DFT results

Q: What does hybrid DFT (HSE06) give for ScSbSe2Te (R3m)?
A: The calculated band gap is 0.76 eV.

Q: What does DFT (LDA) give for GeS (F-43m)?
A: The energy relative to the rocksalt structure is 394.2 meV/atom.

Q: What does DFT (PBE) give for ZrW2N3 (I4/mmm)?
A: The density of states within about 0.2 eV of the Fermi level is 0.520 states/eV per atom.

Task: estimate the DFT (r2SCAN) result for Cd3Zn2Se5 (R3m) (+1% biaxial strain in the (11-20) plane).
Answer: strain normal to the (11-20) plane -0.927 %

In the lab, unstrained SiO2 (rutile (stishovite), P42/mnm) shows a highest zone-centre phonon of 967 cm⁻¹ (Raman scattering).
Task: estimate the non-SCC DFTB (tight binding) result for SiO2 (P6222) (+3% biaxial strain in the (10-10) plane, other dimensions held) (remark: without LO-TO splitting).
Answer: highest zone-center phonon frequency 1147 cm-1

Q: What does DFT (PBE) give for ZnGePAs (I212121) (+2% uniaxial deformation along [010])?
A: The energy relative to the unstrained cell is 2.110 meV/atom and the uniaxial stress, positive in tension is 1.594 GPa.

Task: estimate the revTPSS result for perovskite CdVO3 (Pnma).
Answer: net magnetic moment 0.20 μB/atom

Task: estimate the PET-OMat-S (machine-learned potential) result for zinc-blende FeN (F-43m) (+1.5% biaxial strain in the (001) plane).
Answer: energy relative to the unstrained cell 2.028 meV/atom and mean in-plane stress, positive in tension 2.662 GPa

As measured, Se (P3121) at ambient pressure has a = 4.366, c = 4.954 Å (powder, X-ray diffraction reference card). As measured, Se (hexagonal, P3121) at ambient pressure has a density of 4.8 g/cm³ (300 K).
Task: estimate the PBE+D3(BJ) result for trigonal elemental selenium (P3221) (at 1 GPa).
Answer: lattice constant a 3.979 Å, lattice constant c 5.147 Å, density 5.574 g/cm³, mean distance to the nearest neighbour 2.453 Å, shortest distance from Se to its first shell of neighbours 2.453 Å and longest distance from Se to its first shell of neighbours 2.453 Å

Q: What does DFT (PBEsol) give for BaPbTi2O6 (P4/mmm)?
A: The lattice constant a is 3.949 Å, the lattice constant c is 7.886 Å, the density is 7.243 g/cm³ and the mean distance to the nearest neighbour is 2.130 Å.

Q: What does MACE-MPA-0 (machine-learned potential) give for La2YLuO6 (P3m1) (-2.25% biaxial strain in the (0001) plane)?
A: The energy relative to the unstrained cell is 11.82 meV/atom and the mean in-plane stress, positive in tension is -5.834 GPa.

Q: What does DFT (PBE) give for ScNbMo2Fe2 (Imm2) (uniaxial strain ∥ [010]: +1%, transverse dimensions constant)?
A: The density of states within about 0.2 eV of the Fermi level is 1.034 states/eV per atom, the energy relative to the unstrained cell is 1.439 meV/atom and the uniaxial stress, positive in tension is 3.179 GPa.